First-principles data

orthorhombic HfZrNb$_2$N$_4$ [Pmm2], 1 + 1 superlattice by PET-OMat-S (machine-learned potential) => modulus of rigidity (Hill average) 145.5 GPa, isotropic Young's modulus in the Voigt–Reuss–Hill (VRH) scheme 372.1 GPa, Poisson's ratio (Voigt–Reuss–Hill average) 0.278, longitudinal sound velocity v$_l$ (polycrystalline) 7.118 km/s, transverse sound velocity v$_t$ of the polycrystalline aggregate 3.945 km/s, Debye temperature Θ$_D$ from the average sound velocity 582.1 K
tetragonal Zn$_4$S$_2$TeSe [I$\bar{4}$2m] by PET-OMAD-S (machine-learned potential) => modulus of rigidity (Hill average) 29.13 GPa, isotropic Young's modulus in the Voigt–Reuss–Hill (VRH) scheme 75.83 GPa, elastic stiffness constant C$_{11}$ 88.55 GPa, elastic stiffness constant C$_{12}$ 53.82 GPa, elastic stiffness constant C$_{13}$ 50.38 GPa, elastic stiffness constant C$_{33}$ 87.88 GPa
monoclinic LaSiGe [P2/c], 2 + 2 superlattice by PET-MAD-S 1.6 (machine-learned potential) => modulus of rigidity (Hill average) 19.71 GPa, isotropic Young's modulus in the Voigt–Reuss–Hill (VRH) scheme 53.60 GPa, Poisson's ratio (Voigt–Reuss–Hill average) 0.360, longitudinal sound velocity v$_l$ (polycrystalline) 3.909 km/s, transverse sound velocity v$_t$ of the polycrystalline aggregate 1.828 km/s, Debye temperature Θ$_D$ from the average sound velocity 217.1 K
rhombohedral Al$_2$AsP [R3m], 1 + 1 superlattice by SevenNet-0 (machine-learned potential) => modulus of rigidity (Hill average) 36.18 GPa, isotropic Young's modulus in the Voigt–Reuss–Hill (VRH) scheme 94.72 GPa, Poisson's ratio (Voigt–Reuss–Hill average) 0.309, estimated Vickers hardness (empirical correlation) 5.463 GPa, longitudinal sound velocity v$_l$ (polycrystalline) 6.605 km/s, transverse sound velocity v$_t$ of the polycrystalline aggregate 3.472 km/s
trigonal K$_2$SnGeSb$_2$ [P3m1], 1 + 1 superlattice by DFT (PBEsol) => modulus of rigidity (Hill average) 15.00 GPa, isotropic Young's modulus in the Voigt–Reuss–Hill (VRH) scheme 37.56 GPa, frequency of the highest optical mode at Γ in the computed cell 201.8 1/cm, Poisson's ratio (Voigt–Reuss–Hill average) 0.252, longitudinal sound velocity v$_l$ (polycrystalline) 3.274 km/s, transverse sound velocity v$_t$ of the polycrystalline aggregate 1.885 km/s
YAgMg [P63/mmc] by PET-MAD-S 1.6 (machine-learned potential) => modulus of rigidity (Hill average) 18.40 GPa, isotropic Young's modulus in the Voigt–Reuss–Hill (VRH) scheme 49.47 GPa, frequency of the highest optical mode at Γ in the computed cell 257.2 1/cm, Poisson's ratio (Voigt–Reuss–Hill average) 0.344, longitudinal sound velocity v$_l$ (polycrystalline) 3.829 km/s, transverse sound velocity v$_t$ of the polycrystalline aggregate 1.867 km/s
tetragonal HfTiC$_2$ [P4/mmm] by PET-MAD-S 1.6 (machine-learned potential) => modulus of rigidity (Hill average) 176.6 GPa, isotropic Young's modulus in the Voigt–Reuss–Hill (VRH) scheme 418.7 GPa, frequency of the highest optical mode at Γ in the computed cell 717.4 1/cm
monoclinic Ge$_4$S$_2$TeSe [Pm], 1 + 1 superlattice by PET-MAD-S 1.6 (machine-learned potential) (remark: doubtful: it relaxed to a cell whose proportions differ from the given one's by over 8%) => modulus of rigidity (Hill average) 17.87 GPa, isotropic Young's modulus in the Voigt–Reuss–Hill (VRH) scheme 43.59 GPa, Poisson's ratio (Voigt–Reuss–Hill average) 0.220, longitudinal sound velocity v$_l$ (polycrystalline) 3.195 km/s, transverse sound velocity v$_t$ of the polycrystalline aggregate 1.915 km/s, Debye temperature Θ$_D$ from the average sound velocity 219.0 K
rhombohedral In$_2$B$_2$N$_2$SbAs [R3m], 1 + 1 superlattice by PET-OMat-S (machine-learned potential) => modulus of rigidity (Hill average) 51.10 GPa, isotropic Young's modulus in the Voigt–Reuss–Hill (VRH) scheme 130.0 GPa, elastic stiffness constant C$_{11}$ 178.6 GPa, elastic stiffness constant C$_{12}$ 56.95 GPa, elastic stiffness constant C$_{13}$ 41.50 GPa, elastic stiffness constant C$_{33}$ 218.7 GPa
monoclinic FeCoSb$_2$PS [Pm], 1 + 1 superlattice by PET-OMat-S (machine-learned potential) => modulus of rigidity (Hill average) 68.51 GPa, isotropic Young's modulus in the Voigt–Reuss–Hill (VRH) scheme 170.2 GPa, frequency of the highest optical mode at Γ in the computed cell 376.4 1/cm
PbSnSSe [Pmm2] by DFT (PBE) (remark: doubtful) => modulus of rigidity (Hill average) 20.05 GPa, isotropic Young's modulus in the Voigt–Reuss–Hill (VRH) scheme 51.61 GPa, Poisson's ratio (Voigt–Reuss–Hill average) 0.287, longitudinal sound velocity v$_l$ (polycrystalline) 3.253 km/s, transverse sound velocity v$_t$ of the polycrystalline aggregate 1.777 km/s, Debye temperature Θ$_D$ from the average sound velocity 193.0 K
NiPd [P-6m2], 1 + 1 superlattice by PET-OMat-S (machine-learned potential) => modulus of rigidity (Hill average) 55.27 GPa, isotropic Young's modulus in the Voigt–Reuss–Hill (VRH) scheme 150.3 GPa, frequency of the highest optical mode at Γ in the computed cell 245.1 1/cm, Poisson's ratio (Voigt–Reuss–Hill average) 0.360, longitudinal sound velocity v$_l$ (polycrystalline) 4.953 km/s, transverse sound velocity v$_t$ of the polycrystalline aggregate 2.317 km/s
YTaO4 [P21] by MACE-MPA-0 (machine-learned potential) => modulus of rigidity (Hill average) 76.65 GPa, isotropic Young's modulus in the Voigt–Reuss–Hill (VRH) scheme 197.8 GPa, frequency of the highest optical mode at Γ in the computed cell 761.4 1/cm [lab value: YTaO4 (P2/c): Young's modulus 182 GPa (film, nanoindentation)]
orthorhombic In$_6$PNAs$_4$ [Pmm2], 1 + 1 superlattice by PBE+D3 (remark: doubtful) => modulus of rigidity (Hill average) 27.51 GPa, isotropic Young's modulus in the Voigt–Reuss–Hill (VRH) scheme 71.40 GPa, Poisson's ratio (Voigt–Reuss–Hill average) 0.297, estimated Vickers hardness (empirical correlation) 4.155 GPa, longitudinal sound velocity v$_l$ (polycrystalline) 4.170 km/s, transverse sound velocity v$_t$ of the polycrystalline aggregate 2.239 km/s
SnSi2 [I41/amd] by DFT (PBEsol) (remark: doubtful) => modulus of rigidity (Hill average) 41.00 GPa, isotropic Young's modulus in the Voigt–Reuss–Hill (VRH) scheme 103.0 GPa, elastic stiffness constant C$_{11}$ 124.1 GPa, elastic stiffness constant C$_{12}$ 37.62 GPa, elastic stiffness constant C$_{13}$ 48.53 GPa, elastic stiffness constant C$_{33}$ 115.4 GPa
Cd2Hg2SeSTe2 [Pmm2], periodic 1/1 multilayer by PET-OMat-S (machine-learned potential) => modulus of rigidity (Hill average) 13.48 GPa, isotropic Young's modulus in the Voigt–Reuss–Hill (VRH) scheme 36.29 GPa
TaVC [P3m1] by SevenNet-0 (machine-learned potential) => modulus of rigidity (Hill average) 78.04 GPa, isotropic Young's modulus in the Voigt–Reuss–Hill (VRH) scheme 207.2 GPa, elastic stiffness constant C$_{11}$ 322.0 GPa, elastic stiffness constant C$_{12}$ 136.3 GPa, elastic stiffness constant C$_{13}$ 139.0 GPa, elastic stiffness constant C$_{33}$ 327.9 GPa
tetragonal BaPbHf$_2$O$_6$ [P4/mmm] by SevenNet-0 (machine-learned potential) => modulus of rigidity (Hill average) 87.03 GPa, isotropic Young's modulus in the Voigt–Reuss–Hill (VRH) scheme 222.1 GPa, elastic stiffness constant C$_{11}$ 306.0 GPa, elastic stiffness constant C$_{12}$ 97.03 GPa, elastic stiffness constant C$_{13}$ 92.37 GPa, elastic stiffness constant C$_{33}$ 309.3 GPa
trigonal AlGaAs$_2$ [P3m1], 2 + 2 superlattice by DFT (PBEsol) => modulus of rigidity (Hill average) 39.36 GPa, isotropic Young's modulus in the Voigt–Reuss–Hill (VRH) scheme 99.79 GPa
hexagonal WMoS$_4$ [P$\bar{6}$m2] by r²SCAN+rVV10 => modulus of rigidity (Hill average) 41.41 GPa, isotropic Young's modulus in the Voigt–Reuss–Hill (VRH) scheme 100.7 GPa, elastic stiffness constant C$_{11}$ 244.0 GPa, elastic stiffness constant C$_{12}$ 60.32 GPa, elastic stiffness constant C$_{13}$ 10.14 GPa, elastic stiffness constant C$_{33}$ 48.65 GPa
orthorhombic ZrTiGe$_2$ [Pmn2$_1$] by PET-OMat-S (machine-learned potential) => modulus of rigidity (Hill average) 62.43 GPa, isotropic Young's modulus in the Voigt–Reuss–Hill (VRH) scheme 160.2 GPa, frequency of the highest optical mode at Γ in the computed cell 270.6 1/cm
TaNbW4 [Cmmm], 1 + 1 superlattice by MACE-MPA-0 (machine-learned potential) => modulus of rigidity (Hill average) 114.9 GPa, isotropic Young's modulus in the Voigt–Reuss–Hill (VRH) scheme 307.8 GPa, Poisson's ratio (Voigt–Reuss–Hill average) 0.340, longitudinal sound velocity v$_l$ (polycrystalline) 5.325 km/s, transverse sound velocity v$_t$ of the polycrystalline aggregate 2.624 km/s, Debye temperature Θ$_D$ from the average sound velocity 342.9 K
orthorhombic TaNb$_3$BiAsP$_2$ [Pmm2], 1 + 1 superlattice by PET-OMAD-S (machine-learned potential) => modulus of rigidity (Hill average) 62.98 GPa, isotropic Young's modulus in the Voigt–Reuss–Hill (VRH) scheme 166.9 GPa, frequency of the highest optical mode at Γ in the computed cell 361.9 1/cm, Poisson's ratio (Voigt–Reuss–Hill average) 0.325, longitudinal sound velocity v$_l$ (polycrystalline) 5.073 km/s, transverse sound velocity v$_t$ of the polycrystalline aggregate 2.583 km/s
orthorhombic In$_3$Ga$_3$P$_2$As$_2$Sb$_2$ [Pmm2], 1 + 1 superlattice by PET-MAD-S 1.6+D3(BJ) (machine-learned potential) => modulus of rigidity (Hill average) 30.38 GPa, isotropic Young's modulus in the Voigt–Reuss–Hill (VRH) scheme 77.79 GPa, Poisson's ratio (Voigt–Reuss–Hill average) 0.280, estimated Vickers hardness (empirical correlation) 4.588 GPa, longitudinal sound velocity v$_l$ (polycrystalline) 4.320 km/s, transverse sound velocity v$_t$ of the polycrystalline aggregate 2.387 km/s